Crystal, Symmetry, System, observed, Functional, Volume [Å³ per atom]
PbDy2Te4, Pnma, -, -, r2SCAN+rVV10, 33.8
Y4Se7, P-42m, -, -, optB86b-vdW, 23.8
La3AgN, Pnma, -, -, r2SCAN meta-GGA, 26.1
Sc2NpO6, P42/mnm, -, -, r2SCAN meta-GGA, 12.8
NdMg3, Fm-3m, -, volume 25.23 Å³/atom (diffraction), r2SCAN meta-GGA, 25.4
K3Ca2TaO6, C2/m, -, -, r2SCAN meta-GGA, 14.9
YCCl, C2/m, -, -, r2SCAN+rVV10, 19.7
TiCoAs, Pnma, -, -, r2SCAN meta-GGA, 13.3
Rh36PtSn23, R3, -, -, r2SCAN meta-GGA, 17.7
calcium indium oxide (CaIn2O4), Pnma, -, -, HSEsol, 12.2
BiPtS, P213, -, -, r2SCAN meta-GGA, 21.4
Fe3Ga4Si, P-1, -, -, r2SCAN meta-GGA, 13.5
β-Ta3Ge, -, -, -, DFT (PBEsol), 17.0
4Hb-TaSe2, P63/mmc, -, volume 21.67 Å³/atom (diffraction), optB88-vdW, 22.3
Fe2Ga, Pnma, -, -, r2SCAN meta-GGA, 12.4
HfRh2Sn2, Pmmn, -, -, r2SCAN meta-GGA, 19.4
Sr3WO6, R-3, -, -, r2SCAN+rVV10, 14.8
Tl2Ag2GeTe4, Ibam, -, -, r2SCAN meta-GGA, 31.9
Hf4Ni3Rh, Pmm2, -, -, r2SCAN meta-GGA, 16.4
SrPb2Bi, P4/mmm, -, -, r2SCAN+rVV10, 31.2
DyPdCu4, F-43m, -, -, r2SCAN meta-GGA, 14.3
KP3O8, P-3, -, -, r2SCAN meta-GGA, 12.4
Ca4ZrN4, P-1, -, -, r2SCAN meta-GGA, 16.9
Sr3In2O6, I4/mmm, -, -, HSE06 hybrid DFT, 15.7
Rb3In2Sb3, Cmcm, -, -, r2SCAN+rVV10, 36.6
BiMgO3, P21/c, -, -, r2SCAN meta-GGA, 12.8
MgNb3O8, Cm, -, -, r2SCAN meta-GGA, 13.3
Fe5Ni2ZnSb16, P2/m, -, -, r2SCAN meta-GGA, 21.4
PrNi2P2, I4/mmm, -, -, r2SCAN meta-GGA, 15.0
Pt3Sn2, P63/mmc, -, -, r2SCAN meta-GGA, 19.4
MgBe3Si4N8, P1, spin polarization neglected, -, r2SCAN meta-GGA, 8.9
ErCoGe, Pnma, -, -, r2SCAN meta-GGA, 17.2